{"formula": "Pb2AlTaO6", "sg": "Fm-3m", "case": "-1% biaxial strain in the (001) plane", "xc": "r2SCAN", "atomic volume [Å³/atom]": 12.0}
{"formula": "Mg2Co3Ga", "sg": "R-3m", "case": "-1% biaxial strain in the (0001) plane", "xc": "PBEsol", "atomic volume [Å³/atom]": 13.3}
{"formula": "LaCu2Al", "sg": "P63/mmc", "xc": "PBEsol", "atomic volume [Å³/atom]": 19.2}
{"formula": "TaNb3S8", "sg": "C2/m", "xc": "r²SCAN+D3(BJ)", "atomic volume [Å³/atom]": 19.3}
{"formula": "Li4BaBi2", "sg": "R-3m", "xc": "PET-OMAD-S (machine-learned potential)", "atomic volume [Å³/atom]": 25.3}
{"formula": "Y2CuZnBi2O2", "sg": "P-4m2", "xc": "r²SCAN+rVV10", "atomic volume [Å³/atom]": 19.6}
{"formula": "K3ClBr2", "sg": "P-3m1", "xc": "MACE-MPA-0 (machine-learned potential)", "atomic volume [Å³/atom]": 35.9}
{"formula": "3R-WS2", "case": "pressure: 2 GPa", "observed": "WS2 (R3m) at ambient pressure: volume = 17.74 Å³/atom (diffraction)", "xc": "r²SCAN+D3(BJ)", "atomic volume [Å³/atom]": 17.3}
{"formula": "MgPb2S2Se", "sg": "I4/mmm", "xc": "PET-OMAD-S (machine-learned potential)", "atomic volume [Å³/atom]": 24.1}
{"formula": "MgRuGa", "sg": "Cmcm", "xc": "r²SCAN+SOC", "atomic volume [Å³/atom]": 15.7}
{"formula": "rhombohedral perovskite KNbO3", "case": "+4.5% uniaxial deformation along [11-20]", "observed": "unstrained KNbO3 (P4mm): volume = 12.98 Å³/atom (diffraction)", "xc": "BLYP", "atomic volume [Å³/atom]": 14.3}
{"formula": "ScGa3Al2", "sg": "P-3m1", "xc": "PBEsol", "atomic volume [Å³/atom]": 17.0}
{"formula": "AsF4", "sg": "P1", "xc": "MACE-MPA-0+D3(BJ) (machine-learned potential)", "atomic volume [Å³/atom]": 16.1}
{"formula": "LiO", "sg": "P-62m", "case": "pressure: 9 GPa", "observed": "LiO (P63/mmc) at ambient pressure: volume = 8.37 Å³/atom (diffraction)", "xc": "LAK", "atomic volume [Å³/atom]": 7.5}
{"formula": "CdZnSSe", "sg": "P3m1", "xc": "r2SCAN", "atomic volume [Å³/atom]": 24.1}
{"formula": "GeSi5C2", "sg": "Amm2", "case": "pressure: 3 GPa", "xc": "vdW-DF3-opt2", "atomic volume [Å³/atom]": 14.9}
{"formula": "MgZn4Se5", "sg": "R3m", "xc": "r2SCAN", "atomic volume [Å³/atom]": 23.4}
{"formula": "La2FeZnO6", "sg": "R-3", "xc": "MACE-MPA-0 (machine-learned potential)", "atomic volume [Å³/atom]": 12.3}
{"formula": "AgCd2GaTe4", "sg": "I-42m", "xc": "PET-OMat-S (machine-learned potential)", "atomic volume [Å³/atom]": 34.0}
{"formula": "Zr2Fe2Al", "sg": "Immm", "xc": "EAM (force field)", "atomic volume [Å³/atom]": 16.6}
{"formula": "SrHg2Al2", "sg": "Fmmm", "xc": "r2SCAN", "atomic volume [Å³/atom]": 23.4}
{"formula": "Ag5H4F", "sg": "C2/m", "xc": "PBEsol", "atomic volume [Å³/atom]": 11.0}
{"formula": "B2NP", "sg": "P3m1", "xc": "LDA", "atomic volume [Å³/atom]": 8.5}
{"formula": "Cd2ZnS2Te", "sg": "Imm2", "xc": "PET-OMAD-S (machine-learned potential)", "atomic volume [Å³/atom]": 25.7}
{"formula": "Hf2Al", "sg": "P-62m", "xc": "r²SCAN+rVV10", "atomic volume [Å³/atom]": 20.0}
{"formula": "SrMg2La", "sg": "P4/mmm", "xc": "PBEsol", "atomic volume [Å³/atom]": 32.4}
{"formula": "SiGe", "sg": "P3m1", "case": "+4.5% equibiaxial strain in (0001)", "xc": "rVV10+SOC", "atomic volume [Å³/atom]": 24.0}
{"formula": "BaMgAg2In2", "sg": "P-3m1", "xc": "PBEsol", "atomic volume [Å³/atom]": 25.7}
{"formula": "PbCd2SeTe2", "sg": "P3m1", "xc": "r²SCAN+rVV10", "atomic volume [Å³/atom]": 27.9}
{"formula": "SrNbO2", "sg": "R-3m", "xc": "vdW-DF-C09", "atomic volume [Å³/atom]": 12.9}
{"formula": "TiCr3", "sg": "Immm", "xc": "LDA", "atomic volume [Å³/atom]": 11.8}
{"formula": "Hf3CuZn2", "sg": "P4/mmm", "xc": "AM05", "atomic volume [Å³/atom]": 16.9}